DFT results

r²SCAN gives TiMoGe₄ (#65) a V/N of 15.4 Å³ per atom.
HSE06 gives ScNb₂B₄ (#71) a V/N of 10.6 Å³ per atom.
Measurements on unstrained VO2 (Pnma) find a volume of 11.21 Å³/atom (diffraction). r²SCAN predicts that paramontroseite VO2 (Pnma) (-2.4% biaxial strain in the (010) plane) has a V/N of 10.1 Å³ per atom.
SCAN predicts that ScAlN2 (P4/mmm) has a V/N of 10.0 Å³ per atom.
PBEsol gives ZrTiAs2 (R-3m) a V/N of 18.2 Å³ per atom.
PBEsol predicts that NiAuAg₂ (#160) has a V/N of 15.2 Å³ per atom.
rMS-RPBEl predicts that KRb₂YI₆ (#148) has a V/N of 55.9 Å³ per atom.
r²SCAN gives LaAl (#139) a V/N of 27.1 Å³ per atom.
LDA gives HgSc2Se2Te2 (C2) a V/N of 30.5 Å³ per atom.
PET-OMAD-S (machine-learned potential) predicts that NaZr2BiTe2 (R-3m) (at 3 GPa) (remark: doubtful: it relaxed to a cell whose proportions differ from the given one's by over 8%) has a V/N of 25.5 Å³ per atom.
PBEsol gives CaP₂ (#11) a V/N of 19.4 Å³ per atom.
HISS gives InB₃Sb₄ (#8) a V/N of 21.2 Å³ per atom.
PET-OMat-S (machine-learned potential) gives PbCaS₂ (#166) a V/N of 25.4 Å³ per atom.
WC gives La3P2Te (Immm) a V/N of 29.0 Å³ per atom.
PET-OMAD-S (machine-learned potential) predicts that Nb₂V₃Zn (#38) has a V/N of 14.7 Å³ per atom.
r²SCAN gives Ga4AlAs5 (Imm2) a V/N of 22.8 Å³ per atom.
PBEsol predicts that Mn₄CoGa (#12) (remark: doubtful) has a V/N of 11.1 Å³ per atom.
AM05 gives AgV2Ga4 (I4/mmm) a V/N of 15.2 Å³ per atom.
r2SCAN+rVV10 predicts that NbGa (Cmcm) has a V/N of 16.3 Å³ per atom.
r2SCAN-L gives Be5SSe4 (R3m) a V/N of 16.6 Å³ per atom.
PBE0 gives KRbH₂F₄ (#97) (pressure: 4 GPa) a V/N of 13.3 Å³ per atom.
r²SCAN predicts that In₃Al₅P₆As₂ (#160) has a V/N of 23.0 Å³ per atom.
LDA gives CaAlSnH (P3m1) a V/N of 19.2 Å³ per atom.
Experimentally, CrS (P63/mmc) has a volume of 14.81 Å³/atom (diffraction). HSE06 gives CrS (P63/mmc) (remark: not the ground state; doubtful) a V/N of 16.7 Å³ per atom.